Calculated properties

ArHgAs4O6 in P6/mmm, #191 by hybrid DFT (HSE06) → calculated direct gap Eg^dir 2.49 eV
Si: the Si(001) surface with 1 B, 1 Cl and 2 H added, structure c679ed by PBEsol → energy relative to the starting structure -1.87 eV
Pd2MgDy2 in P4/mbm, #127, H_i defect by DFT (r2SCAN) (remark: 4f moments left out) → binding energy of a single interstitial H atom 0.59 eV, relaxation volume Ω_rel of an interstitial hydrogen atom -1.0 Å³, change in total magnetic moment of the cell on adding one H atom 0.00 μ_B
GaN: GaN with 1 C, 1 Mg and 1 H added, and 1 Ga and 2 N removed, structure 037d76 by PBEsol → energy relative to the starting structure -0.41 eV
GaSbF8 in C2/m by DFT (r2SCAN) → calculated direct gap Eg^dir 4.41 eV
GaAs, doped with 10^18.35 cm⁻³ Be, grown at 500 °C with anion share 0.5 and 10^−0.5 bar of hydrogen, annealed at 500 °C by r2SCAN (remark: an upper limit) → log10 of the compensating charge concentration in cm⁻³ 12
TiP4 in C2/c, #15, (110) face by learned potential, on a structure that it relaxed and DFT didn't → E_ads(H) (MLIP relaxation and energy) -0.24 eV, MLIP adsorption energy of OH (MLIP-relaxed structure) -0.06 eV, ΔE_ads(H) − ΔE_ads(OH) (MLIP energies, MLIP-relaxed geometry) -0.18 eV
copper aluminium ditelluride in P-4m2, #115 by r2SCAN+D4 → net spin moment 0.00 μ_B/atom
erbium dialuminide in P6/mmm, #191, H_i defect by DFT (r2SCAN) (remark: 4f moments left out) → binding energy of a single interstitial H atom 0.04 eV, relaxation volume Ω_rel of an interstitial hydrogen atom 0.3 Å³, change in total magnetic moment of the cell on adding one H atom 0.00 μ_B
Mo4As in P4/nmm, #129 by DFT (r2SCAN) → V/N 15.8 Å^3/atom
MoLiO2 in C2/m, #12 by r2SCAN+U → net spin moment 0.00 μ_B/atom
cubic barium zirconium oxide by DFT (r2SCAN) → heat of formation -3.60 eV per atom [experiment: formation enthalpy = -1780 kJ/mol (cubic perovskite, powder, 298.15 K, emf third-law analysis combined with binary oxide data)]
NaNi3O6 in C2/m by r2SCAN+U → calculated density 4.27 g/cm^3
Ca2Tl3Bi3 in Pmmm by r2SCAN+rVV10 → net spin moment 0.00 μ_B/atom
Au2ZrAl in Fm-3m by DFT (r2SCAN) → calculated density 11.78 g/cm^3, energy above the convex hull of competing phases 39 meV atom⁻¹, atomisation energy per atom 4.61 eV per atom, electronic density of states at the Fermi level N(EF) 0.30 per eV per atom
InTl2LiCl6 in I4/m, #87 by perturbation theory for the dielectric response (r2SCAN) → high-frequency dielectric constant ε∞ used in the polaron model 3.68
SnLaKO4 in P-421m, #113 by DFT (r2SCAN) → calculated bandgap energy 2.91 eV
CoAuO2 in P63/mmc by r2SCAN+rVV10 → calculated bandgap energy 0.60 eV
BaMg2Sb2 in P-3m1 by hybrid DFT (HSE06) → calculated direct gap Eg^dir 2.15 eV
lead(II) zirconate in Ima2, #46 by DFT (PBEsol) → calculated bandgap energy 2.72 eV
Fe2TbSi2 in I4/mmm, #139 by DFT (PBEsol) (remark: 4f levels left out) → calculated bandgap energy 0.00 eV
ZrCuTe2 in P-3m1, #164 by r2SCAN+rVV10 → heat of formation -0.60 eV per atom
RhErSr3O6 in R-3c, #167 by DFT (r2SCAN) → calculated density 6.74 g/cm^3, energy above the convex hull of competing phases -64 meV atom⁻¹
CdNa2S2 in P-3m1, #164 by DFT (r2SCAN) → shallow-donor binding energy in the hydrogenic effective-mass approximation 14.35 meV, aB* of a hydrogen-like donor 30.5 Å, total (electronic + ionic) dielectric constant ε0 for screening of a point charge 16.4
Au5Rb in P6/mmm, #191 by DFT (r2SCAN) → calculated density 13.49 g/cm^3, energy above the convex hull of competing phases -43 meV atom⁻¹, atomisation energy per atom 3.19 eV per atom, electronic density of states at the Fermi level N(EF) 0.22 per eV per atom
MgTeO4 in P21/c, #14 by r2SCAN+rVV10 → net spin moment 0.00 μ_B/atom
PaTe2 in P-3m1, #164, (0001) face by PET-MAD, on a structure that it relaxed and DFT didn't → MLIP adsorption energy of CO (MLIP-relaxed structure) -0.17 eV
AuBaGe3 in I4mm, #107 by r2SCAN+rVV10 → V/N 22.4 Å^3/atom
AuTh2 in I4/mcm, #140, (101) face by DFT (r2SCAN) → work function 3.20 eV
Au4Mn in I4/m, #87 by DFT (r2SCAN) → largest atomic magnetic moment 4.29 μ_B, saturation magnetisation μ_0M_s 0.60 T, magnitude of the spin polarization at the Fermi level 5 % [experiment: ordered moment = 4.15 μB (for Mn), saturation moment per atom = 0.83 μB (macroscopic magnetization)]
cubic Li3Bi in Fm-3m by r2SCAN+rVV10 → calculated density 5.13 g/cm^3, energy above the convex hull of competing phases -66 meV atom⁻¹, atomisation energy per atom 2.47 eV per atom [experiment: density = 4.98 g/cm³ (cubic)]
MgCuLiCl4 in Imma, #74 by hybrid DFT (HSE06) → calculated bandgap energy 4.46 eV